| Compound | Space group | System | experiment | Theory | Remark | Result |
|---|---|---|---|---|---|---|
| Sc4Mn2Fe2Si3Ge | Pm | +1.5% biaxial strain in the (010) plane | - | DFT (r2SCAN) | - | lattice parameter a 6.778 Å; b lattice parameter 3.768 Å; lattice constant c 7.790 Å; ρ_calc 4.660 g cm⁻³; average distance from each atom to its closest neighbor 2.580 Å; shortest Ge nearest-neighbour distance 2.532 Å |
| Mn-Rh-Pd-Ga compound MnRhPdGa | F4̄3m | - | - | revTPSS | - | magnetic moment per atom 1.1 Bohr magnetons per atom |
| PdAg2CuSn2 | Immm | - | - | SevenNet-l3i5 (machine-learned potential) | - | cell volume per atom 19 Å³ per atom |
| Ta₄Os₂NiPdSn₄ | I4̄ | under biaxial strain of +1.5% in the (001) plane | - | PET-OMat-S+D3(BJ) (machine-learned potential) | - | elastic strain energy 6.501 meV atom⁻¹; average in-plane stress (tensile positive) 3.557 GPa |
| Cs4Sr2Cl4IBr3 | Amm2 | - | - | MACE-MPA-0 (machine-learned potential) | - | cell volume per atom 43 Å³ per atom |
| Mn-Pb compound MnPb₄ | Fmmm | - | - | MVS | not the ground state | magnetic moment per atom 0.0 Bohr magnetons per atom |
| 1T-PtSe2 | P-3m1 | +3.6% shear strain between [1-100] and [11-20] | - | HSE06+D3(BJ) | - | density of electronic states g(E) within roughly 0.2 eV on either side of the Fermi level 0.069 states/eV per atom |
| La-Fe-Sn compound La₉Fe₂Sn₃ | P3̄m1 | - | - | DFT (r2SCAN) | - | E_f -0.4 eV per atom |
| palladium lead iodide PdPbI₆ | R3̄m | +1.5% biaxial (0001) strain at constant perpendicular cell length | - | PBEsol+DMFT | - | largest persistent d-electron local moment in the paramagnet 0.028 μB; max. instantaneous d moment 0.803 μB; quasi-particle mass in units of the bare band mass 1.007 |
| Ga₅P₂As₂Sb | R3m | - | - | DFT-LDA | doubtful: it includes the strain energy of another functional's geometry | E_f -0.3 eV per atom |
| chromium nitride CrN₂ | P6₃/mmc | - | bulk modulus 286 GPa (in situ high-pressure X-ray diffraction) | DFT (r2SCAN) | - | compression modulus 350 GPa |
| PtF4 | I41md | +0.75% uniaxial strain along [110] | unstrained PtF4 (Fdd2): volume 12.71 Å³/atom (293 K, diffraction) | PET-OMAD-S (machine-learned potential) | - | cell volume per atom 13 Å³ per atom |
| lead zinc selenide PbZnSe₂ | I4̄2d | - | - | optB86b-vdW | - | cell volume per atom 26 Å³ per atom |
| ZnCdHg₃S₂Te₃ | Pm | - | - | Stillinger-Weber (force field) | - | cell volume per atom 29 Å³ per atom |
| SnTe2 | Fd-3m | - | - | DFT (PBEsol) | - | Poisson's ratio (Voigt–Reuss–Hill average) 0.369; speed of sound (longitudinal, polycrystalline) 2.529 km s⁻¹; aggregate shear-wave velocity VS 1.151 km s⁻¹; θD from the mean sound velocity 122.2 K |
| strontium cadmium oxide Sr₃CdO₄ | Pm3̄m | - | - | HSE03 | - | cell volume per atom 16 Å³ per atom |